C4H6O2N2 (P21/c): calculated and measured properties

Volume
- experiment: 8.81 Å³/atom (293 K, diffraction)
- experiment: 8.28 Å³/atom (123 K, diffraction)
- experiment: 8.22 Å³/atom (120 K, diffraction)
- calculated, r2SCAN+rVV10: 7.88 Å³/atom